Within DFT-r2SCAN, Zr₂Mn₂CSi₂ (space group I4/mmm) is found to have a net magnetic moment μ of 0.9 μB per atom. RhMgCa₂O₆ (space group R3̄) (-1.2% biaxial strain in the (0001) plane) was studied in OFR2 (remark: not the ground state), where its net magnetic moment μ equals 0.3 μB per atom. MnTaGe (space group P6̄2m) was studied in mBEEF, where its net magnetic moment μ equals 0.9 μB per atom. In₃Cr₂Hf₃ (space group Immm) (spins alternating (110) planes) was studied in DFT-PBEsol, where its net magnetic moment μ equals 0.0 μB per atom. Within mBEEF, CrMg₄STe₄ (space group I4̄) is found to have a net magnetic moment μ of 0.4 μB per atom. GdC₂ (space group C2/c) was studied in DFT-PBEsol, where its net magnetic moment μ equals 2.3 μB per atom. UPS (space group I4/mmm) was studied in DFT (LDA), where its net magnetic moment μ equals 0.5 μB per atom. As measured, UPS (P4/nmm) has a saturation moment per atom of 0.3433 μB (single crystal, 20 K, vibrating-sample magnetometry). Within WC, Mn3Ge (space group Pm-3m) (+3% uniaxial strain along [001]) is found to have a net magnetic moment μ of 1.3 μB per atom. When unstrained Mn3Ge (D0_22, I4/mmm) is measured, the saturation moment per atom is 0.23 μB (298 K, composition Mn3.4Ge). MoKCs₂BrCl₅ (space group I4mm) was studied in DFT-r2SCAN, where its net magnetic moment μ equals 0.3 μB per atom. Within BEEF-vdW, IrMn₃ (space group Pm3̄m) is found to have a net magnetic moment μ of 0.6 μB per atom. Within DFT-r2SCAN, Co5Cu2Ag7 (space group P4/mmm) is found to have a net magnetic moment μ of 0.7 μB per atom. Within DFT-PBEsol, Fe4CoPd2Ni (space group I4/mmm) (+2.4% biaxial strain in the (001) plane, other dimensions held) is found to have a net magnetic moment μ of 1.8 μB per atom. Within DFT-r2SCAN, Sn₃Cd₂ZnV (space group C2/m) (remark: not the ground state) is found to have a net magnetic moment μ of 0.4 μB per atom. Within DFT-r2SCAN, Cu₃Cr (space group I4/mmm) (remark: not the ground state) is found to have a net magnetic moment μ of 1.0 μB per atom. NiCuO₂ (space group C2/c) was studied in AM05, where its net magnetic moment μ equals 0.2 μB per atom. Within DFT (LDA), MnRhAsO (space group Pmmn) (spins parallel) is found to have a net magnetic moment μ of 0.8 μB per atom.